Computed values

| Crystal | Symmetry | Case | expt. | Method | Remark | Calculated smallest direct gap [eV] |
|---|---|---|---|---|---|---|
| cubic SnSe2O6 | Pa-3 | uniaxially strained by -1.5% along [001] | - | HSE06@PBE | - | 4.729 |
| rhombohedral scandium orthoaluminate (ScAlO3) | R32 | - | - | LAK | - | 5.365 |
| CuAu-ordered GaInP2 | - | pressurized to 1.5 GPa | GaInP2 (alloy, F-43m) at ambient pressure: band gap = 1.9 eV (295 K) | GW (G0W0@PBE) | - | 1.735 |
| tetragonal ScAlN2 | I41/amd | - | - | GLLB-SC | - | 2.721 |
| Mo3S4Se2 | - | sheet | - | HSE06@PBE | - | 2.357 |
| monoclinic Ge3C5 | Cm | - | - | PBE0@PBE | doubtful: the step to a band edge, which was taken from another method's bands, may not hold here | 1.581 |
| cubic CaMg7Sn4 | P-43m | - | - | r²SCAN | doubtful: the gap is so narrow that the bands may be crossed or inverted | 0.085 |
| rhombohedral CdZn4O5 | R3m | with the lattice vectors of MgZn4O5 | - | GGA-PBEsol | doubtful: the gap is so narrow that the bands may be crossed or inverted | 0.078 |
| monoclinic WMo3O12 | Pm | (001) biaxial strain, ε = -1.2% | - | rev-vdW-DF2 | - | 2.147 |
| rhombohedral SnGeSTe | R3m | - | - | rev-vdW-DF2 | - | 0.487 |
| monoclinic GaAlAsP | Pm | uniaxially strained by -3% along [010] | - | HSE06@PBE | - | 1.880 |
| rhombohedral In3GaP3As | R3m | (0001) biaxial strain, ε = +2% | - | GGA-PBE | - | 0.153 |
| trigonal Mg2CdPAs | P3m1 | (0001) biaxial strain, ε = -1.2% | - | LDA | - | 0.393 |
| orthorhombic ZrGe3O8 | Pmmm | - | - | GGA-PBE | - | 1.021 |
| tetragonal hafnium titanate (HfTiO4) | I-4m2 | +3% uniaxial deformation along [001], cell otherwise fixed | - | GW (G0W0@PBE) | - | 4.231 |
| Mg2GeO4 | Fd-3m | - | Mg2GeO4 (spinel, Fd-3m): optical gap = 5.1 eV (film, spectroscopic ellipsometry) | GGA-PBEsol | - | 3.232 |